Calculated properties

NbRu2Pt [P4/mmm] by DFT-r2SCAN -> heat of formation -0.45 eV atom⁻¹
GaZn$_{2}$LiSr [Imm2, orthorhombic] by DFT (LDA) -> heat of formation -0.19 eV atom⁻¹
ordered Hf$_{0.5}$Ti$_{0.5}$O$_{2}$ [P2$_{1}$/m, monoclinic] by DFT-HSE06 (remark: doubtful: it includes the strain energy of another functional's geometry) -> heat of formation -3.42 eV atom⁻¹; vs measured: HfTiO4 (orthorhombic alpha-PbO2 type, disordered, Pbcn): formation enthalpy -2034 kJ/mol (powder, 298 K, oxide-melt solution calorimetry with tabulated oxide enthalpies)
K$_{2}$TeO$_{4}$ [I4/mmm, tetragonal] by DFT-PBEsol -> heat of formation -1.44 eV atom⁻¹